Calculated properties

Compound & Space group & System & experiment & Functional & Remark & Result \\
\hline
RuRh$_4$Al$_5$ & P4/m, no. 83 & - & - & MACE-MPA-0 (machine-learned potential) & - & lowest zone-center optical phonon frequency (negative if imaginary) 123.6 1/cm \\
K2Tl3InI6 & C2 & - & - & r2SCAN+SOC & - & formation energy per atom -1.10 eV/atom \\
ZnSeO$_4$ & I4$_1$/a, no. 88 & on the lattice of ZnMoO4 & - & r2SCAN+rVV10 & - & average nearest-neighbour interatomic distance 1.751 angstrom; avg. NN distance at the Se site (4 neighbors) 1.669 angstrom \\
CdHg$_3$Se$_4$ & I-42m, no. 121 & - & - & SOGGA & - & atomic volume 28.5 Å³/atom \\
Sc$_2$AgGa$_3$ & Pmm2, no. 25 & at 8 GPa & - & r2SCAN & - & atomic volume 16.7 Å³/atom \\
TaNb$_4$Mo & Cmmm, no. 65 & - & - & r2SCAN & - & atomic volume 17.5 Å³/atom \\
Ba$_2$SrSc & F-43m, no. 216 & - & - & PBEsol & - & atomic volume 43.4 Å³/atom \\
Sr$_2$Cu$_2$InSi & P4mm, no. 99 & - & - & PET-OMat-S (machine-learned potential) & - & lowest zone-center optical phonon frequency (negative if imaginary) 24.49 1/cm \\
Si2CGe & P-4m2 & -0.5% uniaxial strain along [100] & - & r2SCAN & without LO-TO splitting & top zone-centre optical mode 665 1/cm \\
AgCNS & Pnnm, no. 58 & - & volume 20.16 Å³/atom (diffraction) & PBEsol & - & atomic volume 19.6 Å³/atom \\
Pb3Si4 & R-3m & - & - & r2SCAN & - & electronic density of states near the Fermi level (within about 0.4 eV) 0.112 states/eV per atom \\
Sc$_2$Mn$_2$Ni$_3$Ru & Fmmm, no. 69 & - & - & PBEsol & - & lowest zone-center optical phonon frequency (negative if imaginary) 44.56 1/cm \\
La$_2$Zr$_2$O$_7$ & C2/m, no. 12 & - & La2Zr2O7 (Fd-3m): volume 14.26 Å³/atom (diffraction) & TM & - & atomic volume 18.0 Å³/atom \\
VCr7 & I4/mmm & - & - & HSE06 & - & atomic volume 11.3 Å³/atom \\
InGaAlBAs$_4$ & I-4, no. 82 & - & - & SCAN & - & atomic volume 21.3 Å³/atom \\
W$_2$Mo$_2$SeS$_7$ & P1, no. 1 & - & - & rVV10 & - & harmonic average of the effective mass of holes over crystal directions 0.759 m_e; Hill-averaged shear modulus G$_H$ 35.86 GPa; E$_{VRH}$ 88.94 GPa; highest zone-center phonon frequency of the computed cell 423.3 1/cm; alloy formation enthalpy from the Cm parent compounds WMoSe$_4$ and WMoS$_4$ 1.545 meV per atom; Voigt-Reuss-Hill Poisson ratio ν$_{VRH}$ 0.240 \\
BaSrSn$_2$N$_4$ & I-4, no. 82 & +1% uniaxial strain along [110] & - & r2SCAN+rVV10 & - & strain energy 0.210 meV per atom; longitudinal stress in uniaxial tension (+) or compression (−) 0.394 GPa \\
PbCdSn$_2$Se$_4$ & P2/m, no. 10 & -0.8% biaxial strain in the (001) plane & - & HISS & - & strain energy 0.892 meV per atom; mean biaxial stress (tension positive) -0.680 GPa \\
ScAgTe$_2$ & P-4m2, no. 115 & - & - & BEEF-vdW & doubtful: it relaxed to a cell whose proportions differ from the given one's by over 8% & atomic volume 35.2 Å³/atom \\
chalcopyrite CuInSe$_2$ & - & at 1 GPa & CuInSe2 (chalcopyrite, I-42d) at ambient pressure: band gap 1.0 eV (direct) & r2SCANh & - & calculated VBM–CBM gap 0.67 eV \\
Ca$_2$CdIBr$_5$ & Cm, no. 8 & +2.4% uniaxial strain along [010] & - & r2SCAN+D3(BJ) & - & first-shell Cd bond distance (max.) 2.969 angstrom; average lateral strain -0.662 % \\
PdAuIn$_2$ & P4/mmm, no. 123 & at 15 GPa & - & PBEsol & without LO-TO splitting & top zone-centre optical mode 185 1/cm \\
Ca$_4$CuZn & P4/mmm, no. 123 & on the lattice of Ca4AuZn & - & r2SCAN & - & c-axis resistivity–mean free path product 13.82 10⁻¹⁶ Ω m² \\
GaAlSb$_2$ & C2/m, no. 12 & - & - & HLE16 & doubtful & average ε$_∞$ 14.74; static refractive index n(0) averaged over directions 3.839 \\
NiAg3In2 & Pm & on the lattice of AuAg3In2 & - & PBEsol & - & electronic density of states near the Fermi level (within about 0.2 eV) 0.387 states/eV per atom; isotropically averaged Drude plasma energy 5.333 eV; product of resistivity and electron mean free path, averaged over directions 13.17 10⁻¹⁶ Ω m² \\
BaLaCu$_2$As$_2$ & P-3m1, no. 164 & - & - & LDA & - & atomic volume 21.8 Å³/atom \\
In$_2$CuO$_4$ & P4/ncc, no. 130 & - & In2CuO4 (I4/mmm): volume 13.51 Å³/atom (diffraction) & HISS & not the ground state & atomic volume 11.8 Å³/atom \\
Zr2Co2NiIr & C2/m & - & - & PBEsol+DMFT & - & maximum PM-phase persistent d-shell moment 0.292 μ_B; highest instantaneous on-site magnetic moment of the d electrons 1.497 μ_B; quasiparticle mass renormalisation 1.328 \\
CaZnGe & F-43m, no. 216 & - & - & HSE12 & - & electronic density of states near the Fermi level (within about 0.2 eV) 0.043 states/eV per atom; Hill-averaged shear modulus G$_H$ 28.24 GPa; E$_{VRH}$ 71.97 GPa; elastic modulus C$_{11}$ 100.9 GPa; elastic modulus C$_{12}$ 29.23 GPa; elastic modulus C$_{44}$ 24.07 GPa \\
Ti$_2$ZrVGe$_2$ & P-4m2, no. 115 & -0.5% biaxial strain in the (001) plane & - & HSE06 & - & electronic density of states near the Fermi level (within about 0.2 eV) 0.607 states/eV per atom; strain energy 0.684 meV per atom; mean biaxial stress (tension positive) -1.376 GPa \\
Pd$_3$MoSe$_5$ & R3, no. 146 & - & - & PBEsol & - & elastic modulus C$_{33}$ 123.8 GPa; elastic modulus C$_{44}$ 8.06 GPa; Voigt-Reuss-Hill Poisson ratio ν$_{VRH}$ 0.414; longitudinal sound velocity v$_l$ (polycrystalline) 3.801 km/s; S-wave velocity of the polycrystalline material 1.457 km/s; Debye temperature from elastic constants 186.8 K \\
MgNbVO2F8 & Cm & +3.6% uniaxial strain along [100], other dimensions held & - & HSE06+D3(BJ) & - & lowest zone-center optical phonon frequency (negative if imaginary) 55.08 1/cm \\